First-principles data

LDA run on ZnSe in R3m finished: calculated bandgap energy = 1.38 eV; vs expt.: ZnSe (F-43m): band gap = 2.8 eV (bulk)
PBEsol run on monoclinic HNaO in P2₁/m, no. 11, -1.5% strain applied along the [010] axis (remark: without LO-TO splitting) finished: highest phonon wavenumber at q = 0 (without LO–TO splitting) = 3754 cm⁻¹
r²SCAN+rVV10 run on SnTi₂Zn in Pmmm, no. 47 finished: ΔHf = -0.30 eV per atom
r2SCAN run on ordered MoSSe₀.₂₅Te₀.₇₅ in Pm, no. 6 (remark: doubtful: it includes the strain energy of another functional's geometry) finished: ΔHf = -0.68 eV per atom
LDA run on Bi₂FeSe₄, nanosheet, +1.5% in-plane biaxial strain finished: spin polarisation near the Fermi level = -65.97 %, largest on-site spin moment = 3.153 μ_B, energy difference ΔE with respect to the unstrained lattice = 3.115 meV atom⁻¹, average in-plane stress σ2D (+ tensile, − compressive) = 1.717 N/m
r2SCAN run on ordered Sn₀.₈Ge₀.₂Se₀.₂Te₀.₈ in R3m, no. 160, under 3 GPa pressure (remark: doubtful: the gap is so narrow that the bands may be crossed or inverted) finished: calculated bandgap energy = 0.12 eV
MACE-MPA-0 (machine-learned potential) run on Sn2Mg3As2O2 in I4/mmm finished: ΔHf = -0.95 eV per atom
PBE run on LiBeBi in P63/mmc finished: elastic stiffness c13 = 7.25 GPa, elastic stiffness c33 = 30.96 GPa, elastic stiffness c44 = 8.40 GPa, VRH Poisson's ratio = 0.244
PBE run on cubic antiperovskite Ca₃NP finished: unit cell dimension a = 4.726 Å, ρ_calc = 2.599 g/cm^3, mean nearest-neighbor separation = 2.559 Å; vs expt.: a = 4.73 Å (diffraction)
PBEsol run on WTeMoO9 in P3m1, +4.5% shear strain between [0001] and [1-100] finished: mean nearest-neighbor separation = 1.844 Å, shortest W nearest-neighbour distance = 1.840 Å, first-shell W bond distance (max.) = 1.968 Å
MACE-MPA-0 (machine-learned potential) run on Si₂TiV in Pmm2, no. 25 finished: ΔHf = -0.42 eV per atom
EAM (force field) run on AlCuPt₂ in P4/mmm, no. 123, -1% isotropic strain within the (100) plane finished: energy difference ΔE with respect to the unstrained lattice = 1.734 meV atom⁻¹, average in-plane stress (σxx + σyy)/2 (tensile > 0) = -2.002 GPa
LDA run on CO₆Si₂ in C2, no. 5 finished: ΔHf = -2.51 eV per atom
PBEsol run on AlO₆Sc₃ in Cm, no. 8 finished: electron effective mass = 1.54 m0
MACE-MPA-0 (machine-learned potential) run on K₂O₄PbTi in I-4m2, no. 119 finished: softest optical mode frequency at q = 0 (negative if unstable) = -452.6 cm⁻¹
MACE-MPA-0 (machine-learned potential) run on PTi in P6₃/mmc, no. 194 finished: ΔHf = -1.13 eV per atom; vs expt.: formation enthalpy = -283 kJ/mol (hexagonal, 298 K)
r2SCAN run on O₇SZr₄ in Pmm2, no. 25 finished: electron effective mass = 0.92 m0
TPSS run on Ge₂S₅SbSc, nanosheet, -2% in-plane biaxial strain (remark: doubtful) finished: ionization potential = 6.33 eV
PET-OMat-S (machine-learned potential) run on AgInSn₂ in P-6m2, no. 187, -2% strain applied along the [11-20] axis finished: volume per atom = 27.1 Å3/atom
PBE run on ordered BiAsSe₁.₅Te₀.₅S, nanosheet finished: conduction band minimum below the vacuum level = 5.12 eV
r2SCAN run on C₂NbZr in R-3m, no. 166 finished: near-Fermi-level density of states (DOS, window half-width ≈ 0.2 eV) = 0.299 states/eV per atom, mean Fermi speed = 6.727 10⁵ m/s
PBE0 run on HfO₈Sn₃ in Pm, no. 6, +1.6% strain along [100], no Poisson relaxation finished: calculated bandgap energy = 4.50 eV
HSE06 run on NbO₅Ta in Cmcm, no. 63 finished: calculated bandgap energy = 2.68 eV
SevenNet-0 (machine-learned potential) run on Ag₂LuMnO₄ in C2/m, no. 12 (remark: without LO-TO splitting) finished: highest phonon wavenumber at q = 0 (without LO–TO splitting) = 565 cm⁻¹
PBEsol run on C₂Rh₆S₂Sc in Pm, no. 6 finished: volume per atom = 13.2 Å3/atom
r2SCAN run on Fe3Al in Fm-3m, at 10 GPa (remark: doubtful: the average over energy may be far from the value at the Fermi level itself, and can even change the other way) finished: near-Fermi-level density of states (DOS, window half-width ≈ 0.2 eV) = 0.915 states/eV per atom, spin polarisation near the Fermi level = -61.21 %
PBEsol run on Hf₃Mo₃N₈Nb₂ in Pm, no. 6 finished: near-Fermi-level density of states (DOS, window half-width ≈ 0.4 eV) = 0.383 states/eV per atom
PET-OMat-S+D3(BJ) (machine-learned potential) run on GaGeHSr in P3m1, no. 156, +1% isotropic strain within the (10-10) plane finished: energy difference ΔE with respect to the unstrained lattice = 1.296 meV atom⁻¹, average in-plane stress (σxx + σyy)/2 (tensile > 0) = 1.067 GPa
PBEsol run on ordered Ga₀.₅Al₀.₅As₀.₅Sb₀.₅ in P3m1, no. 156, +2% isotropic strain within the (0001) plane finished: unit cell dimension a = 4.243 Å, c = 6.806 Å, ρ_calc = 4.590 g/cm^3, mean nearest-neighbor separation = 2.536 Å, shortest Al nearest-neighbour distance = 2.550 Å, first-shell Al bond distance (max.) = 2.674 Å
PBEsol run on CoFe₃ in Pmm2, no. 25 finished: near-Fermi-level density of states (DOS, window half-width ≈ 0.2 eV) = 1.385 states/eV per atom, mean Fermi speed = 2.726 10⁵ m/s, intraband plasma frequency ωp (isotropic average) = 5.997 eV, ⟨ρλ⟩ (orientational average) = 4.526 10⁻¹⁶ Ω m²
PBEsol run on B2 AlFe finished: volume per atom = 11.5 Å3/atom; vs expt.: volume = 12.32 Å³/atom (diffraction)
LAK run on Ce₂O₆ScY in P3m1, no. 156 finished: largest on-site spin moment = 0.990 μ_B